DFT-PBE run on GeSi3O8 (space group C2/m, no. 12) finished: average high-frequency dielectric constant = 3.663, zero-frequency electronic refractive index (directional average) = 1.914
DFT-PBE run on zinc-blende boron phosphide (space group F-43m, no. 216) finished: average high-frequency dielectric constant = 9.158, zero-frequency electronic refractive index (directional average) = 3.026, birefringence (ne − no) = 0.000 [experimental value: electronic permittivity = 8.6 (zincblende), refractive index = 3.25 (at 589 nm)]
DFT-PBE run on Ga2AlPAs2 (space group P3m1), +2.4% uniaxial strain along [0001] (remark: doubtful) finished: average high-frequency dielectric constant = 11.81
DFT-PBEsol run on tetragonal barium titanate finished: average high-frequency dielectric constant = 6.370, zero-frequency electronic refractive index (directional average) = 2.524, birefringence (ne − no) = -0.102 [experimental value: electronic permittivity = 5.8 (from n squared), refractive index = 2.4 (average index), size of the birefringence = 0.064 (single crystal, at 600 nm)]
DFT-PBE run on magnesium oxide, ε_biax = +0.8% in the (111) plane finished: average high-frequency dielectric constant = 3.182, zero-frequency electronic refractive index (directional average) = 1.784, birefringence (ne − no) = -0.005 [experimental value: unstrained MgO (Fm-3m): electronic permittivity = 3 (square of refractive index), refractive index = 1.735 (at 589 nm)]
DFT-PBEsol run on gallium arsenide (space group P6_3mc, no. 186), fixed GaP cell (remark: doubtful) finished: average high-frequency dielectric constant = 11.54 [experimental value: unstrained GaAs (zincblende, F-43m): electronic permittivity = 10.86 (oscillator fit to infrared data)]
PBE+D3(BJ)-ATM run on rutile GeO2 (space group P42/mnm), +1% biaxial strain in the (001) plane, other dimensions held (remark: doubtful) finished: average high-frequency dielectric constant = 4.621, zero-frequency electronic refractive index (directional average) = 2.150 [experimental value: unstrained GeO2 (P42/mnm): electronic permittivity = 4.4 (along c); unstrained GeO2 (tetragonal, rutile, P42/mnm): refractive index = 2.05]
DFT-PBE run on Sc4InAlN6 (space group C2/m), +2% uniaxial strain along [001], other dimensions held (remark: doubtful) finished: average high-frequency dielectric constant = 9.265, zero-frequency electronic refractive index (directional average) = 3.044
DFT-r2SCAN run on Sn3PtS7Se (space group R3m, no. 160), uniaxial strain ∥ [0001]: +1% (remark: doubtful) finished: average high-frequency dielectric constant = 7.303, zero-frequency electronic refractive index (directional average) = 2.702
PBE+D3(BJ) run on HfPtS2Se2 (space group Pm, no. 6) (remark: doubtful) finished: average high-frequency dielectric constant = 15.24, zero-frequency electronic refractive index (directional average) = 3.904
DFT (LDA) run on GeSiO4 (space group Cmmm), +2% biaxial strain in the (001) plane finished: average high-frequency dielectric constant = 3.953, zero-frequency electronic refractive index (directional average) = 1.988
DFT-PBEsol run on Cs2AgYCl6 (space group Fm-3m) finished: average high-frequency dielectric constant = 3.314, zero-frequency electronic refractive index (directional average) = 1.820, birefringence (ne − no) = 0.000
PBE+D3(BJ) run on selenium (space group P3_121, no. 152), ε_biax = +1.5% in the (0001) plane (remark: doubtful) finished: average high-frequency dielectric constant = 19.05 [experimental value: unstrained Se (P3121): electronic permittivity = 13.3 (along c, 298 K, crystalline)]
PBE+D3(BJ) run on WMoS2Se2 (space group P-6m2, no. 187), ε_biax = -1% in the (0001) plane (remark: doubtful) finished: average high-frequency dielectric constant = 13.28
DFT-PBEsol run on O3-NaCoO2 (space group R-3m) (remark: doubtful) finished: average high-frequency dielectric constant = 8.169, zero-frequency electronic refractive index (directional average) = 2.858
DFT-r2SCAN run on BaLiAgGeSe4 (space group I-4, no. 82), uniaxial [001] strain of +3%, laterally clamped (remark: doubtful) finished: average high-frequency dielectric constant = 5.841, zero-frequency electronic refractive index (directional average) = 2.417
DFT-PBE run on Mg2Cd2Se3Te (space group Pmm2, no. 25) (remark: doubtful) finished: average high-frequency dielectric constant = 6.236, zero-frequency electronic refractive index (directional average) = 2.497
r²SCAN+D3(BJ) run on Sc2InAlN4 (space group Cm, no. 8) finished: average high-frequency dielectric constant = 7.776
DFT-PBEsol run on delafossite CuRhO2 (space group R-3m, no. 166), ε_biax = -1.5% in the (0001) plane (remark: doubtful) finished: average high-frequency dielectric constant = 12.41, zero-frequency electronic refractive index (directional average) = 3.523
DFT-PBE run on HfZrO4 (space group P-4m2) finished: average high-frequency dielectric constant = 5.256, zero-frequency electronic refractive index (directional average) = 2.293, birefringence (ne − no) = -0.138
DFT-PBE run on cubic SrTiO3 (space group Pm-3m), +3% biaxial strain in the (001) plane finished: average high-frequency dielectric constant = 6.298 [experimental value: unstrained SrTiO3 (Pm-3m): electronic permittivity = 6.2 (square of refractive index)]
DFT-r2SCAN run on Cd3F2Br2Cl2 (space group Fmmm, no. 69), uniaxial strain ∥ [010]: +2% finished: average high-frequency dielectric constant = 2.846
DFT-PBE run on rutile hafnium oxide finished: average high-frequency dielectric constant = 4.700 [experimental value: HfO2 (phase not stated): electronic permittivity = 4 (refractive index squared)]
PBE+D3(BJ) run on PbHfN2 (space group P3m1) (remark: doubtful) finished: average high-frequency dielectric constant = 7.296, zero-frequency electronic refractive index (directional average) = 2.701
DFT-PBEsol run on CuAu-ordered Ga2PAs (remark: doubtful) finished: average high-frequency dielectric constant = 12.04
DFT-PBEsol run on InAl2N3 (space group P3m1, no. 156), ε_biax = -4.5% in the (0001) plane, all other strains zero (remark: doubtful) finished: average high-frequency dielectric constant = 5.607
DFT-PBE run on spinel MgRh2O4 (space group Fd-3m) (remark: doubtful) finished: average high-frequency dielectric constant = 7.091, zero-frequency electronic refractive index (directional average) = 2.663
DFT-PBEsol run on TiSiC2 (space group P3m1, no. 156), uniaxial strain ∥ [0001]: -0.5% (remark: doubtful) finished: average high-frequency dielectric constant = 13.97
AM05 run on SnWO5 (space group Cc, no. 9) finished: average high-frequency dielectric constant = 5.737, zero-frequency electronic refractive index (directional average) = 2.395
DFT-PBE run on wurtzite aluminum antimonide, ε_biax = +2.4% in the (0001) plane, all other strains zero (remark: doubtful) finished: average high-frequency dielectric constant = 12.48, zero-frequency electronic refractive index (directional average) = 3.532 [experimental value: unstrained AlSb (F-43m): refractive index = 3.18; unstrained AlSb (cubic, F-43m): electronic permittivity = 10.24]
DFT-PBEsol run on cadmium metagermanate (space group R-3c, no. 167), ε_biax = +2% in the (0001) plane (remark: doubtful) finished: average high-frequency dielectric constant = 5.532, zero-frequency electronic refractive index (directional average) = 2.352
DFT-PBE run on MgHgF4 (space group Cmmm), +1.6% biaxial strain in the (100) plane finished: average high-frequency dielectric constant = 2.657